First-principles data

With LDA, we obtain for tetragonal Sc2YAs3 [I4/mmm] (remark: doubtful: it includes the strain energy of another functional's geometry) a ΔHf of -1.45 eV per atom.
Calculations on orthorhombic Fe3Mn [Pmma] (+4.5% uniaxial strain along [100]) with HSE yield a net magnetization of 2.94 Bohr magnetons per atom.
With rev-vdW-DF2, we obtain for monoclinic ZrHfI4Cl2 [C2] (-2% biaxial strain in the (001) plane) a R(589 nm) of 15.60 %, a real part of the complex refractive index at 589 nm of 2.303, an absorption index k at 589 nm of 0.073, a real part of the complex refractive index at 193 nm of 2.241 and an absorption index k at 193 nm of 1.265.
Calculations on rhombohedral Zn3Cd2STe4 [R3m] (+2.25% shear strain between [1-100] and [11-20]) with HSE yield a theoretical VBM–CBM gap of 1.03 eV.
With r²SCAN, we obtain for 1T-palladium diselenide (+2.4% uniaxial strain along [0001]) a V/N of 20.9 A^3/atom. Experimentally, unstrained PdSe2 (Pbca) has a volume of 21.20 Å³/atom (diffraction).
Calculations on rhombohedral CoCa4Se5 [R-3m] with r²SCAN yield a net magnetization of 0.30 Bohr magnetons per atom.
With GGA-PBEsol, we obtain for monoclinic ordered In0.625Ga0.375P [C2/m] a modulus of rigidity (Hill average) of 37.62 GPa, an aggregate Young's modulus Y (VRH) of 98.94 GPa, a νH of 0.315, a longitudinal wave velocity of the polycrystalline aggregate of 4.953 km/s, a transverse wave speed cT in a polycrystalline solid of 2.575 km/s and a θD from the mean sound velocity of 322.3 K.
Calculations on orthorhombic AuAgBa4O6 [Cmcm] (at 15 GPa) with GGA-PBEsol yield a harmonic average of the effective mass of holes over crystal directions of 0.580 m0.
Calculations on orthorhombic Pt2NbW [Cmmm] with rSCAN yield a V/N of 15.7 A^3/atom.
Calculations on a 2D sheet of Mo2S2SeTe (+0.8% biaxial strain in its plane) with r²SCAN yield a theoretical min. direct gap of 1.383 eV.
Calculations on orthorhombic SnCdCs2TeSe3 [Cmc21] with GGA-PBEsol (remark: doubtful) yield an effective mass of electrons of 0.51 m0.
With rVV10, we obtain for tetragonal CSe2 (carbon diselenide) [P42/mnm] (at 3 GPa) a lowest optical phonon frequency at Γ (imaginary shown as negative) of 52.46 1/cm.
With PET-OMat-S (machine-learned potential), we obtain for Cd3SnPbSe5 [R3m] a ΔHf of -0.49 eV per atom.
With r²SCAN, we obtain for Sr2Co2O5 [P4/mmm] a net magnetization of 0.73 Bohr magnetons per atom.
Calculations on rhombohedral Ru3MnHf2 [R-3m] with PET-OMat-S (machine-learned potential) yield a C44 of 50.13 GPa, a νH of 0.364, a longitudinal wave velocity of the polycrystalline aggregate of 4.668 km/s, a transverse wave speed cT in a polycrystalline solid of 2.161 km/s and a θD from the mean sound velocity of 287.6 K.
Calculations on tetragonal InCoMn2N [P4/mmm] (-1% biaxial strain in the (001) plane) with HSE yield a largest single-site spin moment (m_max) of 3.366 μB.
With r²SCAN, we obtain for rhombohedral ScSrS2 [R-3m] (on the lattice of CaScS2) a mean distance to the closest neighbouring atom of 2.657 Å and a mean distance d_avg of the 6 nearest atoms from the Sr site of 2.840 Å.
With r²SCAN, we obtain for tetragonal ZnNiRhHf [I-4m2] a density of states N(E) averaged over approximately EF ± 0.2 eV of 0.321 states/eV per atom and an average electron speed at the Fermi level of 6.127 10⁵ m/s.
With rVV10, we obtain for cubic He (helium) [Fm-3m] (remark: doubtful: two programs disagree under rVV10) an effective mass of electrons of 1.49 m0.
With EAM (force field), we obtain for face-centered cubic platinum (-3.6% uniaxial strain along [001], other dimensions held) a strain energy of 19.74 meV/atom and a σ_uniaxial (tensile > 0) of -12.07 GPa.
With LDA, we obtain for hexagonal WSe2 (tungsten(IV) selenide) [P-6m2] (+5.4% shear strain between [11-20] and [1-100]) a theoretical VBM–CBM gap of 1.03 eV. When WSe2 (phase not stated) is measured, the band gap is 1.2 eV (indirect, bulk, p-type).
With GGA-PBEsol, we obtain for monoclinic K2Se5 (dipotassium pentaselenide) [C2/m] an effective mass of electrons of 0.25 m0.
With HISS, we obtain for MoAl8 [I4/mmm] a theoretical VBM–CBM gap of 0.00 eV.
With PET-OMat-S (machine-learned potential), we obtain for NiGe2 [Fm-3m] a B0 of 108 GPa.
With PET-OMat-S (machine-learned potential), we obtain for orthorhombic FeLuSi [Pnma] a V/N of 15.8 A^3/atom.
Calculations on MnO [R-3m] (-1.2% biaxial strain in the (0001) plane) with r²SCAN yield a highest zone-center phonon frequency of the computed cell of 490.7 1/cm, a largest single-site spin moment (m_max) of 4.440 μB, a strain energy of 2.445 meV/atom and a mean biaxial stress (tension positive) of -3.711 GPa. As measured, unstrained MnO (NaCl type, rhombohedrally distorted, R-3m) has an ordered moment of 4.7 μB (for Mn).
Calculations on orthorhombic PdPtCoRu [Pmmm] (on the lattice of FeCoPtPd) with r2SCAN-L yield a net magnetization of 0.89 Bohr magnetons per atom.
Calculations on Rb2SiSb2 [Ibam] (-0.5% biaxial strain in the (010) plane) with GGA-PBEsol yield a theoretical VBM–CBM gap of 0.55 eV.
Calculations on rhombohedral Pd9La2Sr [R-3m] with r²SCAN yield a density of states N(E) averaged over approximately EF ± 0.4 eV of 0.506 states/eV per atom.
With rev-vdW-DF2, we obtain for tetragonal CO2 (carbon dioxide) [P42/mnm] (at 2 GPa) (remark: doubtful: the result may have an error that comes from the set-up or the analysis) a lowest optical phonon frequency at Γ (imaginary shown as negative) of 142.0 1/cm.
With HSE, we obtain for rhombohedral LaRbSe2 [R-3m] (on the lattice of RbLaS2) a B0 of 54 GPa.
With HSE, we obtain for 18R-ZnS [R3m] (remark: doubtful: it includes the strain energy of another functional's geometry) a ΔHf of -0.94 eV per atom. When ZnS (β, F-43m) is measured, the formation enthalpy is -203 kJ/mol.